crystal  symmetry  system  theory  remark  result  experimental value
HgIn₂Te₂  R-3m  -  G0W0@r²SCAN (with r²SCAN's spin-orbit coupling added)  -  calculated lowest direct G₀W₀ quasiparticle gap including SOC 1.33 eV; calculated difference between the direct and fundamental band gaps (G0W0+SOC) 0.55 eV  -
Ba₃Lu₂O₇  I4/mmm  -  r2SCAN meta-GGA  -  mass density 7.24 g/cm3; E_compound − E_competing phases 71 meV/atom; cohesive energy 5.89 eV/atom; N(EF) 0.33 per eV per atom  -
NaSbI₄  C2/m  -  r²SCAN+rVV10  -  r2SCAN Boltzmann-transport lattice thermal conductivity κl along the best-conducting direction at 300 K 1.50 W/m·K  -
Ta₃NbB  Cmcm  (111) face  r²SCAN+rVV10  -  specific surface energy 3.07 J m⁻²  -
LiNbO3-type ZnSnO₃  R3c  -  Boltzmann equation in r²SCAN  -  off-diagonal share of the lattice thermal conductivity at 300 K from r2SCAN Boltzmann transport 5.00 %; lattice thermal conductivity anisotropy ratio κ_max/κ_min at 300 K (BTE, r2SCAN) 1.14; smallest eigenvalue of the κL tensor at 300 K (r2SCAN-BTE) 7.65 W/m·K; mean phonon Γ/ω at 300 K (r2SCAN BTE) 2.30 %; average κL (r2SCAN, 300 K) 8.01 W/m·K  -
Gd₇Ti₈O₂₆  P1  -  r²SCAN+U  the magnetic order is undecided  magnetic moment per atom 0.20 μB/atom  -
Th₅As₄Te  R-3m  spin-orbit: if heavy  the bands' velocities (r²SCAN, with PBEsol's spin-orbit correction)  -  r2SCAN plasma frequency 3.55 eV  -
Zr₂InC MAX phase  P6₃/mmc  -  r2SCAN meta-GGA  -  r2SCAN square-wire resistivity ρ (w = 8 nm, T = 300 K, any SOC correction included) 22.0 μΩ cm; Drude momentum relaxation time of electrons at 300 K in r2SCAN, with any spin-orbit coupling correction included 21.3 fs; r2SCAN Ziman electron-phonon resistivity at 77 K, SOC-corrected where applicable 2.12 μΩ cm; r2SCAN plasma frequency 3.84 eV; temperature coefficient of the phonon-limited resistivity at 300 K (r2SCAN, with any spin-orbit correction) 0.392 % per K; ρ_max/ρ_min over directions (r2SCAN, SOC-corrected where applicable) 5.57  -
Ga₂GeTe  I-42d  -  strained cells' stresses (r²SCAN+rVV10)  -  longitudinal elastic modulus (AMSET input) 101 GPa  -
In₂Ga₄O₉  P-3c1  -  r2SCAN meta-GGA  -  mass density 6.77 g/cm3; E_compound − E_competing phases 49 meV/atom; cohesive energy 4.71 eV/atom  -
ScNiAl2  Cmcm  -  r2SCAN meta-GGA  -  resistivity ρ at 300 K 17.1 μΩ cm  -
SrSiTeO₆  P312  temperature: 300, mass of: Sr, mass: 40.1  Boltzmann equation in r²SCAN, with Sr's mass set to 40.1  -  κl,avg (300 K, BTE, r2SCAN, mass of one element modified) 12.44 W/m·K; largest principal value of the r2SCAN BTE lattice thermal conductivity tensor at 300 K with the mass of one element artificially altered 15.65 W/m·K; lattice thermal conductivity along the least conductive direction at 300 K (BTE, r2SCAN, one element's atomic mass modified) 6.03 W/m·K; κ_lat anisotropy ratio (max/min) at 300 K from the r2SCAN phonon BTE with mass substitution on a single element 2.60; κ_lat (avg., isotopically pure, 300 K, r2SCAN-BTE, mass of one element modified) 12.62 W/m·K; average phonon linewidth-to-frequency ratio at 300 K from the r2SCAN Boltzmann transport equation with the mass of one element modified 0.99 %  -
NaBa₃O  Amm2  -  r2SCAN meta-GGA  the magnetic order is undecided  largest atom-resolved magnetic moment 0.05 μ_B; magnetization 0.03 T; abs(P(EF)) 10 %  -
Sc₂TiN₃  P-3m1  -  r2SCAN meta-GGA  -  mass density 4.68 g/cm3; E_compound − E_competing phases 1 meV/atom; cohesive energy 6.61 eV/atom; N(EF) 0.22 per eV per atom  -
La2MgIrO6  P21/c  -  r2SCAN meta-GGA  -  largest atom-resolved magnetic moment 0.45 μ_B; magnetization 0.00 T; ferromagnetic stabilization energy relative to the lowest competing magnetic order -4 meV per magnetic atom  ordered moment 0.6 μB (for Ir, new refinement of earlier neutron powder data)
SrMgCl₄  I4₁/a  -  Boltzmann equation in r²SCAN  -  relative coherence contribution to the lattice thermal conductivity at 300 K (r2SCAN) 21.9 %; lattice thermal conductivity anisotropy ratio κ_max/κ_min at 300 K (BTE, r2SCAN) 1.11; smallest eigenvalue of the κL tensor at 300 K (r2SCAN-BTE) 1.12 W/m·K; r2SCAN average phonon linewidth-to-frequency ratio at 300 K 4.2 %; κl,avg (300 K, phonon BTE, r2SCAN) 1.21 W/m·K  -